Computed values

Q: What does PW91 give for HfCu (Pm-3m)?
A: The density of states N(E) averaged over approximately EF ± 0.2 eV is 1.429 states/eV per atom and the mean Fermi velocity ⟨vF⟩ is 2.637 10⁵ m/s.

Q: What does r2SCAN meta-GGA give for Sn2GeSi2 (Imm2)?
A: The volume is 26.1 Å³/atom.

Q: What does DFT-LDA give for W₃MoS₇Se (No. 156) (+2% biaxial strain in the (0001) plane)?
A: The energy difference ΔE with respect to the unstrained lattice is 12.33 meV atom⁻¹ and the average in-plane stress (σxx + σyy)/2 (tensile > 0) is 5.596 GPa.

Q: What does vdW-DF-cx give for FeB₃N₄ (No. 187) (at 0.5 GPa)?
A: The calculated band gap is 0.00 eV.

Q: What does MACE-MPA-0 (machine-learned potential) give for Ge₂ZrTiO₆ (No. 160)?
A: The lowest optical phonon frequency at Γ (imaginary shown as negative) is 77.25 1/cm.

Q: What does DFT-LDA give for SnSiO₄ (No. 65) (-1% biaxial strain in the (001) plane)?
A: The volume is 9.5 Å³/atom.

Q: What does PET-OMat-S (machine-learned potential) give for Ag₃CuNi₂Sn₂ (No. 38)?
A: The E_form is 0.06 eV per atom.

Q: What does r2SCAN meta-GGA give for YAlN₂ (No. 156)?
A: The calculated direct gap Eg,dir is 2.975 eV.

Task: estimate the rev-vdW-DF2 result for BSb (No. 194) (at 3 GPa).
Answer: volume 20.7 Å³/atom

Task: estimate the MACE-MPA-0 (machine-learned potential) result for Au₂PdSn₃ (No. 164).
Answer: single-crystal elastic constant C44 23.68 GPa

Q: What does DFT (PBE) give for δ′-NbN (P63/mmc) (remark: doubtful: it includes the strain energy of another functional's geometry)?
A: The energy difference ΔE vs. the rock salt (B1) structure is -155.2 meV atom⁻¹.

Task: estimate the DFT (PBE) result for FeNi₄ (No. 12) (+1.6% uniaxial strain along [100], other dimensions held).
Answer: density of states N(E) averaged over approximately EF ± 0.2 eV 1.277 states/eV per atom, spin polarisation near the Fermi level -73.72 %, highest spin moment of any atom 2.728 Bohr magnetons, energy difference ΔE with respect to the unstrained lattice 2.832 meV atom⁻¹ and axial stress under uniaxial loading (tensile positive) 5.331 GPa

Task: estimate the PBE0 result for TiSiO₄ (No. 26).
Answer: calculated direct gap Eg,dir 5.995 eV

Task: estimate the DFT (PBEsol) result for NbRuN₂ (No. 174).
Answer: density of states N(E) averaged over approximately EF ± 0.4 eV 0.629 states/eV per atom

Task: estimate the DFT (PBE) result for BaMgTa2N4 (I-4m2).
Answer: density ρ 8.905 g/cc, mean nearest-neighbor separation 2.151 angstrom, lattice parameter along the a axis 4.726 angstrom, length of lattice vector c 9.676 angstrom and average Ba-site bond length (6 nearest neighbors) 2.507 angstrom

Q: What does PET-OMat-S (machine-learned potential) give for ZrSe (No. 194)?
A: The lowest optical phonon frequency at Γ (imaginary shown as negative) is 143.1 1/cm.

Q: What does DFT (PBEsol) give for GeSiN₂O (No. 8) (-0.75% biaxial strain in the (100) plane) (remark: without LO-TO splitting)?
A: The highest-frequency Γ mode without LO–TO splitting is 977 1/cm.

Q: What does PBE0 give for RbBr (Fm-3m) (on the lattice of KBr)?
A: The calculated direct gap Eg,dir is 6.467 eV.
When unstrained RbBr (NaCl structure, Fm-3m) is measured, the band gap is 7.2 eV.

Q: What does DFT (PBE) give for SnGe2Se3 (Cm) (-1.6% biaxial strain in the (001) plane)?
A: The lattice parameter along the a axis is 17.77 angstrom, the cell length b is 4.001 angstrom, the length of lattice vector c is 4.314 angstrom, the density ρ is 5.524 g/cc, the mean nearest-neighbor separation is 2.699 angstrom and the min. Se–1NN distance is 2.644 angstrom.

Task: estimate the DFT (PBE) result for Ba₂SrZr₃O₉ (No. 123).
Answer: polycrystalline shear modulus in the Voigt-Reuss-Hill approximation 90.16 GPa, VRH-averaged elastic modulus E 225.5 GPa, single-crystal elastic constant C11 297.0 GPa, single-crystal elastic constant C12 78.18 GPa and single-crystal elastic constant C13 76.89 GPa

Q: What does DFT (PBE) give for InGaAl₂Se₆ (No. 146) (+1.2% biaxial strain in the (0001) plane)?
A: The volume is 23.1 Å³/atom.

Task: estimate the PBE+U result for Cs2RbNiF5 (P4/mbm).
Answer: volume 23.1 Å³/atom

Q: What does DFT (PBE) give for marcasite FeS₂?
A: The volume is 13.5 Å³/atom.
In experiments on FeS2 (Pnnm), the volume is 13.61 Å³/atom (diffraction).

Task: estimate the DFT-LDA result for rocksalt TaC (No. 225).
Answer: density of states N(E) averaged over approximately EF ± 0.2 eV 0.315 states/eV per atom and mean Fermi velocity ⟨vF⟩ 9.533 10⁵ m/s

Q: What does DFT-LDA give for MnCoS (No. 216)?
A: The lowest optical phonon frequency at Γ (imaginary shown as negative) is 228.6 1/cm.

Q: What does DFT (PBEsol) give for Pb₂FeCoO₆ (No. 225)?
A: The E_form is -1.09 eV per atom.

Task: estimate the DFT (PBE) result for ZrNbTi₂O₈ (No. 21) (+2.4% biaxial strain in the (010) plane).
Answer: total magnetic moment per atom 0.03 μB/atom

Q: What does DFT (PBE) give for ZnSb₂ (No. 205)?
A: The lowest optical phonon frequency at Γ (imaginary shown as negative) is 31.51 1/cm.

Q: What does GFN1-xTB (tight binding) give for ZrTi₇N₈ (No. 10) (+1.2% uniaxial strain along [001])?
A: The volume is 9.3 Å³/atom.

Task: estimate the DFT (PBE) result for LaCuHf₂O₆ (No. 123) (on the lattice of LaCuTi2O6).
Answer: mean nearest-neighbor separation 2.093 angstrom and average Hf-site bond length (6 nearest neighbors) 1.965 angstrom

Q: What does PET-MAD-S 1.6 (machine-learned potential) give for Sn₄GeS₃Te₂ (No. 8) (+4.5% uniaxial strain along [010])?
A: The energy difference ΔE with respect to the unstrained lattice is 7.500 meV atom⁻¹ and the axial stress under uniaxial loading (tensile positive) is 1.937 GPa.

Q: What does PET-OMAD-S (machine-learned potential) give for TlAlSb₂ (No. 115) (+1.5% shear strain between [100] and [001]) (remark: without LO-TO splitting)?
A: The highest-frequency Γ mode without LO–TO splitting is 292 1/cm.